First-principles data

| Crystal | Space group | Case | Method | Remark | Result | experimental value |
|---|---|---|---|---|---|---|
| cupric oxide | P42/mmc | - | BLYP | - | DOS within ~0.2 eV of E_F 0.550 states/eV per atom; average Fermi velocity 2.988 10⁵ m/s | - |
| tungsten ditelluride | - | Sb-for-W substitution in a sheet, 1 in 12 | DFT (LDA) | - | vacuum work function 4.68 eV | - |
| scandium indium oxide ScInO3 | R-3 | - | r2SCAN+rVV10 | - | C13 123.5 GPa; C33 248.6 GPa; C44 78.83 GPa; ν_H 0.317; polycrystalline longitudinal sound velocity 7.149 km s⁻¹; shear sound speed (polycrystalline) 3.700 km s⁻¹ | - |
| zinc-blende SnSi | - | - | MACE-MPA-0 (machine-learned potential) | - | volume per atom 27.3 Å^3/atom | - |
| wurtzite indium arsenide | - | - | DFT-PBEsol | - | heat of formation -0.19 eV/atom | InAs (ZnS type, F-43m): formation enthalpy -57.7 kJ/mol (298 K) |
| Co | Fm-3m | Nb substituting for Co, 1 in 27 | DFT-PBE | doubtful | total spin magnetic moment of the cell 41.72 μB | - |
| PZT 50/50 | R3m | - | DFT-PBEsol | - | average electronic part of the relative permittivity 6.916; polarization-averaged long-wavelength refractive index 2.630; refractive index difference n_e − n_o -0.094 | PbZr0.5Ti0.5O3 (alloy, P4mm): refractive index 2.54 (film, ellipsometry at 633 nm); PbZr0.5Ti0.5O3 (perovskite, P4mm): electronic permittivity 5.64 (film, spectroscopic ellipsometry) |
| MgO | Fm-3m | (001) surface, 8.4 Å film | PET-OMAD-S (machine-learned potential) | - | specific surface energy 0.98 J/m^2 | surface energy 1.15 J/m² ((001) face, extrapolated to 0 K) |
| MnBiSbTe4 | R3m | - | PET-OMat-S+D3(BJ) (machine-learned potential) | - | lowest zone-centre optic mode frequency (negative when imaginary) 33.24 cm-1 | - |
| copper indium gallium oxide Cu2InGaO4 | P-3m1 | - | DFT-PBE | - | computed widest DOS gap near the Fermi level E_F 0.371 eV; computed E_LUMO − E_HOMO 0.371 eV | - |
| W3MoS7Te | Cm | two-dimensional structure, 1 layer | PET-OMAD-S+D3(BJ) (machine-learned potential) | - | heat of formation -0.75 eV/atom | - |
| Cd3STe2(100) surface | I-4m2 | 4.5 Å film | PET-MAD-S 1.6 (machine-learned potential) | - | specific surface energy 0.26 J/m^2 | - |
| potassium | - | (001) slab, about 8 Å thick | DFT-PBE | - | vacuum work function 2.16 eV | - |
| FeB-type LaSi | Pnma | (010) surface, 4.0 Å film | PBE+D4 | - | computed direct gap E_g,dir 0.311 eV | - |
| Sn3SSe5 | Cm | two-dimensional structure, 4 layers | DFT (LDA) | doubtful | effective mass of electrons 0.36 m_e | - |
| manganese disulfide(001) surface | Pa-3 | 5.4 Å film | DFT-PBE | - | net magnetic moment μ 1.00 Bohr magnetons per atom | - |
| lanthanum aluminum germanide(110) surface | I41md | 7.7 Å film | DFT-PBEsol | - | DOS within ~0.2 eV of E_F 0.503 states/eV per atom | - |
| molybdenum silicide MoSi | P213 | - | WC | doubtful: the average over energy may be far from the value at the Fermi level itself, and can even change the other way | DOS within ~0.4 eV of E_F 0.649 states/eV per atom | - |
| Ta-Fe compound TaFe3 | Fm-3m | - | WC | - | net magnetic moment μ 1.25 Bohr magnetons per atom | - |
| Na2Au3 | - | (100) film, about 7 Å thick, with Pd for the outermost Au | DFT-PBE | - | vacuum work function 3.87 eV | - |
| tin disulfide(001) surface | Fd-3m | 7.8 Å film | HSE06@PBE | - | EA 4.66 eV | SnS2 (2H polytype, hexagonal layered, P-3m1): electron affinity 4.16 eV (single crystal, (001) face, 300 K, IPES and XPS secondary electron cut-off) |
| Ta-Mo-Co compound TaMoCo4 | F-43m | Au-for-Co substitution, 1 in 16 | DFT-PBE | doubtful: it includes the strain energy of another functional's geometry | ΔE_sub 1.26 eV | - |
| hafnium zirconium vanadium hydride HfZrV2H8 | R-3m | - | PET-OMat-S (machine-learned potential) | - | C44 23.63 GPa; ω_max(Γ) of the simulation cell 1369 cm-1 | - |
| In2GaPAs2 | P3m1 | Si substituting for In (next to 3 As and 1 P), 1 in 8 | DFT (LDA) | doubtful: it includes the strain energy of another functional's geometry | ΔE_sub 0.59 eV | - |